Calculated properties

PET-OMat-S (machine-learned potential) predicts that LiCa4GaAs4 (Cm) (+0.8% uniaxial strain along [001]) has a frequency of the lowest Γ-point optical mode (negative values denote imaginary frequencies) of 78.06 cm-1. GGA-PBE gives Nd2Mn2SiS8 (Cmcm) a unit-cell parameter a of 20.26 Å, a cell length b of 5.472 Å and a c lattice constant of 9.809 Å. In experiments on ZnS (phase not stated), the formation enthalpy is -205.98 kJ/mol (298.15 K). MACE-MPA-0+D3(BJ) (machine-learned potential) predicts that 4H-ZnS has an E_form of -0.87 eV per atom. GGA-PBEsol predicts that WPtS4 (P-6m2) (biaxial ε_∥ = +2%, (0001) plane) has a D(E) averaged from about 0.2 eV below to about 0.2 eV above E_F of 0.488 states/eV per atom. GGA-PBEsol gives CaPt (P213) an E_form of -0.62 eV per atom. GGA-PBEsol predicts that ordered Hf0.25Zr0.5Ti0.25O2 (Pm) ([100] axis strained by +3.6%, remaining dimensions unchanged) has a nearest-neighbor distance averaged over all atoms of 1.957 Å, a distance from zirconium to the closest atom in its first coordination shell of 1.970 Å and a maximum distance from Zr to its first-shell neighbors of 2.150 Å. PBE+D3 predicts that ordered In0.5Ga0.25Al0.25Sb (Cm) has a volume of 32.8 Å3/atom. GGA-PBE gives Ca2SbI (P3m1) a volume of 39.6 Å3/atom. In the lab, Mg4Ta2O9 (P-3c1) shows a volume of 10.82 Å³/atom (diffraction). GGA-PBE gives corundum-type Mg4Ta2O9 a volume of 11.1 Å3/atom. MACE-MPA-0 (machine-learned potential) predicts that Cu7Al2Ga2 (P-6m2) has an elastic stiffness c44 of 24.45 GPa. GGA-PBEsol predicts that Zn3SeTe2 (I-4m2) has an electron band mass of 0.08 m0. MACE-MPA-0 (machine-learned potential) gives AgLi2CuS2 (P-6m2) (external pressure of 12 GPa) a volume of 13.6 Å3/atom. GGA-PBE gives Y2Sc2GaN5 (C2/m) (on the lattice of Y2Sc2InN5) an electron band mass of 0.34 m0. LAK predicts that In3BN4 (P3m1) has a hole conductivity effective mass (directional harmonic mean) of 0.205 m0. rev-vdW-DF2 gives WIrAl3 (I4mm) a D(E) averaged from about 0.2 eV below to about 0.2 eV above E_F of 0.708 states/eV per atom. LDA gives In3P2As (P3m1) an elastic stiffness c44 of 27.85 GPa, a VRH Poisson's ratio of 0.294, an empirical Vickers hardness estimate of 4.799 GPa, a v_L (polycrystal) of 4.593 km s⁻¹, a polycrystalline shear wave velocity of 2.480 km s⁻¹ and a Debye temperature Θ_D from the average sound velocity of 279.0 K. In experiments on MgS (Fm-3m), the highest zone-centre phonon is 240 cm⁻¹ (infrared spectroscopy). GGA-PBE predicts that rocksalt MgS (Fm-3m) (remark: without LO-TO splitting) has a highest Γ-point phonon frequency of 224 cm-1. GGA-PBE gives ReVS4 (P-3m1) a magnetization M of 0.12 μ_B/atom. GGA-PBE gives LiZnPS4 (I-4) a static dielectric constant κ of 7.9. GGA-PBEsol gives K2TaVO6 (P4/mmm) a volume of 11.9 Å3/atom. revTPSS gives a sheet of Sn2SSe (on the lattice of Pb2SSe) (remark: doubtful: the k-points may have missed a band edge, or a crossing of bands) an EA of 3.39 eV. Measurements on In (I4/mmm) at ambient pressure find a volume of 26.02 Å³/atom (diffraction). PET-OMAD-S (machine-learned potential) predicts that In (Pm-3m) (external pressure of 1 GPa) has a volume of 26.8 Å3/atom. GGA-PBEsol predicts that ordered Hf0.6Zr0.4O2 (R-3m) (biaxial ε_∥ = +1.5%, (10-10) plane) has an electron band mass of 0.95 m0. PET-OMat-S (machine-learned potential) predicts that BaGaGeH (P3m1) has a frequency of the lowest Γ-point optical mode (negative values denote imaginary frequencies) of 101.5 cm-1. GGA-PBEsol gives a sheet of Sb4Se3Te3 (-3% biaxial strain in its plane) a VBM depth below vacuum of 4.83 eV. PET-OMAD-S (machine-learned potential) predicts that TaSiC2 (P3m1) has a frequency of the lowest Γ-point optical mode (negative values denote imaginary frequencies) of 130.3 cm-1. GGA-PBEsol predicts that LiCuB2C2 (Imm2) (uniaxial [001] strain of +1.6%) has a volume of 8.1 Å3/atom. HSE predicts that a free-standing 2D crystal of ordered SnNCl0.5Br0.5 has a theoretical lowest direct bandgap of 1.838 eV. SCAN predicts that HfSe2 (P63/mmc) (remark: doubtful) has a D(E) averaged from about 0.2 eV below to about 0.2 eV above E_F of 0.082 states/eV per atom. PET-OMat-S (machine-learned potential) predicts that ordered Mg0.5Zn0.5O (R3m) (uniaxial [11-20] strain of +1.2%) has a volume of 12.4 Å3/atom. CHGNet 0.3.0 (machine-learned potential) predicts that Pb3ZnSnS5 (I4mm) (at 2 GPa) has a volume of 23.9 Å3/atom. GGA-PBE gives tetragonal PbTiO3 (biaxial ε_∥ = -1%, (001) plane) an E_strain of 1.444 meV atom⁻¹ and a mean in-plane stress σ_∥ (positive = tensile) of -1.662 GPa.